1. Mg5Au4Ge in P4/mmm: MACE-MPA-0 (machine-learned potential) volume 18 Å³ per atom
2. zinc tin antimonide in I-42d: GAM bulk modulus 33 GPa; vs measured: bulk modulus = 52.6 GPa (polycrystal, from pulse-echo speeds of sound extrapolated to zero porosity)
3. Pb4Sn4Se2SbTe5 in Cm, near pair: r2SCAN (remark: doubtful: the cell may not be fully relaxed) interaction energy of the pair (negative for attraction) -0.054 eV
4. Sc8C2N3 in C2/m: PET-OMAD-S (machine-learned potential) lowest optical phonon at the zone centre (negative if imaginary) 189.1 cm⁻¹
5. CoRh3Cu4Al8 in Imm2: HSE06 (remark: doubtful: it includes the strain energy of another functional's geometry) formation energy -0.7 eV per atom
6. Mo2S3Te in C2/m, sheet, 1 layer: HSE06+D3 calculated band gap 2.0 eV
7. niobium tungsten titanium carbide (Nb2WTiC4) in R3m, (11-20) slab, 4.6 Å thick layer: PBEsol density of states within about 0.2 eV of the Fermi level 0.523 states/eV per atom
8. ordered Ge0.5625Si0.4375 in P3m1, substitutional In on the Ge site (In_Ge) (site 6 of 9), site fraction 1/27: r2SCAN lattice constant a 3.927 Å, lattice constant c 25.95 Å, mean distance from the doped site to its 4 nearest neighbours 2.556 Å, change in volume per atom 0.779 %
9. tantalum ruthenium nickel silicide (Ta2RuNiSi2) in R3m, (11-20) slab, 4.1 Å thick layer: r2SCAN ionization energy 4.3 eV
10. Zr4NiP in P4/mcc, (101) surface, 4.1 Å film: PBEsol density of states within about 0.2 eV of the Fermi level 1.063 states/eV per atom
11. Sc2GeSb2Te7 in P-3m1, substitutional Bi on the Te site (Bi_Te) (next to 3 Sc), site fraction 1/21: r2SCAN0 calculated gap between filled and empty levels 0.000 eV
12. tin nickel selenide (SnNi2Se3) in P-3m1, (0001) slab, 5.1 Å thick layer: WC (remark: doubtful) work function 4.1 eV
13. intermetallic Rh2CuAl3 in P2/m: HSE06 calculated band gap 0.0 eV
14. (110)-oriented ordered Hf1.5Zr0.5Pd surface in P4mm, 6.9 Å thick layer: SCAN+rVV10 (remark: doubtful: it includes the strain energy of another functional's geometry) surface energy 2.1 J/m²
15. SnGe3Pb5C in R3m: HSE06 density of states within about 0.4 eV of the Fermi level 0.351 states/eV per atom
16. intermetallic TiNbRu2 in P4/mmm: r2SCAN lattice constant a 3.075 Å, lattice constant c 12.75 Å, density 9.445 g/cm³, mean distance to the nearest neighbour 2.683 Å, shortest distance between two atoms 2.647 Å
17. PuB2C in R-3m: PBEsol formation energy -0.5 eV per atom
18. BaMnP2S8 in P-3, (11-20) surface, 8.7 Å film: HSE06 electron affinity 5.8 eV
19. (100)-oriented intermetallic ZrNbGa surface in I4/mmm, 7.6 Å thick layer: r2SCAN mean distance to the nearest neighbour 2.734 Å, distance between the film's outermost nuclei 6.181 Å, shortest distance between two atoms 2.676 Å
20. HgZn2S2Se in R3m, (11-20) surface, 5.9 Å film: PBEsol calculated band gap 1.8 eV
21. BeAg2SnSe4 in I-42m: HSE06 calculated widest gap near the Fermi level 0.749 eV, calculated gap between filled and empty levels 0.749 eV
22. bismuth cobalt fluoride (BiCo2F9) in P321, substitutional O on the F site (O_F) (next to 1 Co), site fraction 1/27: r2SCAN (remark: not the ground state) mean distance from the doped site to its nearest neighbour 1.605 Å
23. CuWO3F2 in P2_1/m, substitutional Fe on the Cu site (Fe_Cu), site fraction 1/4: PBEsol substitution energy -1.7 eV
24. (100)-oriented La2TaN3O surface in Immm, 9.9 Å thick layer: r2SCAN electron affinity 1.9 eV